r2SCAN meta-GGA predicts that LuPdAs (F-43m) has a net spin moment of 0.00 Bohr magnetons per atom.
r²SCAN+rVV10 gives K2Bi3 (Fmmm) a net spin moment of 0.00 Bohr magnetons per atom.
r2SCAN meta-GGA gives Y2MnIrO6 (P21/c) a net spin moment of 0.00 Bohr magnetons per atom.
r²SCAN+U gives Mn5ZrSi8O24 (P4/nbm) (remark: the magnetic order is undecided) a net spin moment of 0.61 Bohr magnetons per atom.
r2SCAN meta-GGA gives DyTaRh6 (Fm-3m) (remark: 4f moments left out) a net spin moment of 0.00 Bohr magnetons per atom.
r2SCAN meta-GGA predicts that Mn2RhAu2 (I4/mmm) has a net spin moment of 0.00 Bohr magnetons per atom.
Measurements on NaCrSe2 (R-3m) find a saturation moment per atom of 0.75 μB (single crystal, in a saturating field, 2 K, SQUID magnetometry). DFT (PBE) predicts that NaCrSe2 (Fd-3m) has a net spin moment of 0.75 Bohr magnetons per atom.
r2SCAN meta-GGA predicts that Cs2C2O4(CO3) (P21) has a net spin moment of 0.00 Bohr magnetons per atom.
r2SCAN meta-GGA predicts that TaBO4 (Pmn21) has a net spin moment of 0.00 Bohr magnetons per atom.
r²SCAN+rVV10 gives Rb2CrF6 (P63mc) (remark: the magnetic order is undecided) a net spin moment of 0.22 Bohr magnetons per atom.
r2SCAN meta-GGA gives LiBe2AlF8 (C2/m) a net spin moment of 0.00 Bohr magnetons per atom.
In the lab, MnNiSi (Pnma) shows a saturation moment per atom of 0.837 μB (orthorhombic Co2P type, powder, Faraday method). r²SCAN+rVV10 gives TiNiSi-type MnNiSi a net spin moment of 1.01 Bohr magnetons per atom.
r2SCAN meta-GGA predicts that Ca4Bi2Se2S5 (R-3m) has a net spin moment of 0.00 Bohr magnetons per atom.
DFT (PBE) gives ScB3C3 (Pm-3n) a net spin moment of 0.00 Bohr magnetons per atom.
r²SCAN+U gives Ra2MnSiO6 (P-3m1) a net spin moment of 0.00 Bohr magnetons per atom.
r2SCAN meta-GGA gives CsTl4F5 (C2/m) a net spin moment of 0.00 Bohr magnetons per atom.
r²SCAN+rVV10 gives Mn2CrTe3 (P63/mcm) a net spin moment of 0.67 Bohr magnetons per atom.
r²SCAN+rVV10 predicts that Mg3SbAs (P63mc) has a net spin moment of 0.00 Bohr magnetons per atom.
r2SCAN meta-GGA gives CsTlO2 (R3m) a net spin moment of 0.00 Bohr magnetons per atom.
r2SCAN meta-GGA predicts that SrHgHf2O6 (R32) has a net spin moment of 0.00 Bohr magnetons per atom.
r²SCAN+rVV10 gives KOsO3 (Fd-3m) a net spin moment of 0.00 Bohr magnetons per atom.
r2SCAN meta-GGA predicts that RbPdF4 (P4/mmm) has a net spin moment of 0.00 Bohr magnetons per atom.
r²SCAN+U predicts that Ra2TiTcO6 (Fm-3m) has a net spin moment of 0.00 Bohr magnetons per atom.
r²SCANh gives Li5GaO4 (P-42m) a net spin moment of 0.00 Bohr magnetons per atom.